Calculated properties

ZrNiH2 (No. 65)
functional: PET-OMat-S (machine-learned potential)
average volume per atom: 8.9 Å3/atom

Ni3S4 (Fd-3m)
functional: PET-OMat-S (machine-learned potential)
ΔEf: -0.39 eV per atom
experiment: formation enthalpy = -301.2 kJ/mol (298 K)

AlSb
functional: SCAN
conduction-band effective mass: 0.30 m0
experiment: electron mass = 0.39 m_e (300 K)

Al4PAs2Sb (No. 25)
functional: DFT (PBEsol)
density: 3.589 g/cm^3
nearest-neighbor distance averaged over all atoms: 2.466 angstrom
unit-cell parameter a: 4.068 angstrom
cell parameter along the b axis: 4.069 angstrom
cell parameter along the c axis: 11.47 angstrom
⟨d⟩ from the Al site to its 4 NNs: 2.491 angstrom

Mg3VN3 (Cmcm)
functional: PET-OMAD-S (machine-learned potential)
remark: without LO-TO splitting
maximum zone-center phonon frequency (no LO-TO splitting): 841 cm^-1

TiMo3N4 (No. 164)
functional: DFT (PBE)
average volume per atom: 10.0 Å3/atom

Au2AgIn (No. 25)
functional: DFT (PBEsol)
unit-cell parameter a: 3.226 angstrom
cell parameter along the b axis: 4.634 angstrom
cell parameter along the c axis: 4.809 angstrom
density: 14.24 g/cm^3
nearest-neighbor distance averaged over all atoms: 2.882 angstrom
distance from silver to the closest atom in its first coordination shell: 2.881 angstrom

Pd3Co3GeSi2 (P-6), spins ferromagnetic
functional: DFT (PBE)
average volume per atom: 13.1 Å3/atom

Mg3ZnSe4 (No. 156)
functional: PET-OMAD-S (machine-learned potential)
B0: 49 GPa

AgSb2Au (Cmmm), at 3 GPa
functional: DFT-LDA
density of states within about 0.2 eV of the Fermi energy: 0.382 states/eV per atom
Fermi-surface average of vF: 12.29 10⁵ m/s

TbNi10Si2 (No. 129)
functional: DFT (PBE)
average volume per atom: 12.0 Å3/atom
experiment: volume = 12.06 Å³/atom (diffraction)

HfVSe2Te2, 2D sheet
functional: PET-OMat-S (machine-learned potential)
ΔEf: -0.77 eV per atom

BaCaO2 (No. 166)
functional: PBE+D3(BJ)
wavenumber of the lowest-lying optical phonon at the Brillouin zone centre (negative if imaginary): -179.7 cm^-1

ZnZrO2Se (No. 123)
functional: DFT (PBE)
remark: doubtful: it includes the strain energy of another functional's geometry
ΔEf: -1.67 eV per atom

Ta2Nb4C3 (C2/m), C2/m order with 44% unlike pairs
functional: DFT-LDA
density: 10.51 g/cm^3
nearest-neighbor distance averaged over all atoms: 2.165 angstrom
unit-cell parameter a: 11.17 angstrom
cell parameter along the b axis: 3.089 angstrom
cell parameter along the c axis: 7.266 angstrom
∠(a, c) of the conventional cell: 104.0 degrees

BTiN2Cl (I-4m2)
functional: r2SCAN meta-GGA
ΔEf: -1.00 eV per atom